[MACE-MPA-0 (machine-learned potential)] TiMoAl [F-43m]: elastic constant C11 = 93.20 GPa, elastic constant C12 = 78.45 GPa, elastic constant C44 = -13.24 GPa
[PET-OMat-S (machine-learned potential)] monoclinic NiIr₂RuSi₈ [Cm, no. 8] (remark: without LO-TO splitting): highest zone-center phonon frequency = 375 cm⁻¹
[DFT-LDA] SiGa [P63/mmc]: computed band gap = 0.0 eV
[revPBE] rhombohedral InGaAsSb [R3m, no. 160] (remark: without LO-TO splitting): highest zone-center phonon frequency = 226 cm⁻¹
[PET-MAD-S 1.6 (machine-learned potential)] B2 CdAu, +2.4% biaxial strain in the (001) plane, other dimensions held (remark: without LO-TO splitting): highest zone-center phonon frequency = 96 cm⁻¹
[DFT-LDA] orthorhombic Ir₃RhO₈ [Cmmm, no. 65]: bulk modulus = 313 GPa
[r2SCAN meta-GGA] WSSe, sheet, +4% uniaxial strain along a shortest lattice vector: lattice constant a = 3.379 Å, lattice constant b = 5.561 Å, mean distance to the nearest neighbour = 2.436 Å, height between the outermost atoms = 3.397 Å, shortest distance from S to its first shell of neighbours = 2.390 Å, longest distance from S to its first shell of neighbours = 2.432 Å
[DFT (PBEsol)] trigonal TaSi₂Ge₃ [P3m1, no. 156]: formation energy = 0.5 eV per atom
[PBEsol+SOC] antifluorite sodium selenide: mean electron effective mass = 0.23 electron masses
[r2SCAN meta-GGA] ScAl3O6 [R-3]: density = 3.763 g/cm³, mean distance to the nearest neighbour = 1.879 Å, lattice constant a = 4.997 Å, lattice constant c = 13.58 Å, mean distance from the Sc site to its 6 nearest neighbours = 2.094 Å
[DFT (PBE)] SnSiO4 [C2], +1.5% biaxial strain in the (100) plane: energy relative to the unstrained cell = 1.054 meV/atom, mean in-plane stress, positive in tension = 0.795 GPa
[GLLB-SC] vacancy-ordered double perovskite rubidium hexabromostannate [Fm3̄m, no. 225], +0.5% biaxial strain in the (110) plane: computed smallest direct gap = 2.865 eV
[MACE-MPA-0+D3(BJ) (machine-learned potential)] Ce3TiO8 [C2/m]: lowest optical phonon at the zone centre (negative if imaginary) = -214.7 cm⁻¹
[DFT-LDA] hexagonal MoWS₄ [P6̄m2, no. 187]: computed smallest direct gap = 1.615 eV [experiment: Mo0.5W0.5S2 (alloy, 2H, P63/mmc): smallest direct gap = 1.94 eV (80 K, reflectance spectroscopy)]
[HSE06 hybrid DFT] alpha-silicon nitride [P31c, no. 159]: computed band gap = 6.1 eV [experiment: optical gap = 5.6 eV (powder, diffuse reflectance edge)]
[DFT-LDA] rhombohedral Ga₇Sb₄As₃ [R3m, no. 160]: formation energy = -0.2 eV per atom
[PBE+D3(BJ)] trigonal MoW₃S₇Se [P3m1, no. 156], +1% biaxial strain in the (0001) plane: lattice constant a = 3.200 Å, lattice constant c = 24.33 Å, density = 7.320 g/cm³, mean distance to the nearest neighbour = 2.423 Å, shortest distance from W to its first shell of neighbours = 2.409 Å, longest distance from W to its first shell of neighbours = 2.527 Å
[PET-OMAD-S (machine-learned potential)] tetragonal Sn₃Nb₅ [I4/mcm, no. 140] (remark: without LO-TO splitting): highest zone-center phonon frequency = 285 cm⁻¹
[DFT (PBE)] hexagonal VBaSe₃, -3% biaxial strain in the (0001) plane: lattice constant a = 6.805 Å, lattice constant c = 6.124 Å, density = 5.749 g/cm³, mean distance to the nearest neighbour = 2.695 Å, shortest distance from Ba to its first shell of neighbours = 3.403 Å, longest distance from Ba to its first shell of neighbours = 3.619 Å [experiment: unstrained VBaSe3 (P63/mmc): a = 6.999, c = 5.862 Å (295 K)]
[DFT (PBEsol)] trigonal ScAl₂N₃ [P3m1, no. 156], +4.5% uniaxial strain along [1-100]: computed band gap = 3.1 eV
[PET-OMat-S (machine-learned potential)] tetragonal MoReO₆ [P4mm, no. 99]: bulk modulus = 161 GPa
[HSE06 hybrid DFT] monoclinic Ru₄GeSi₃ [P2₁, no. 4], on the lattice of Co4GeSi3: computed band gap = 0.6 eV
[AM05] hexagonal NiP (nickel monophosphide) [P6₃/mmc, no. 194] (remark: without LO-TO splitting): highest zone-center phonon frequency = 355 cm⁻¹
[MACE-MPA-0 (machine-learned potential)] trigonal In₂BiScO₆ [P3̄m1, no. 164]: lowest optical phonon at the zone centre (negative if imaginary) = -70.26 cm⁻¹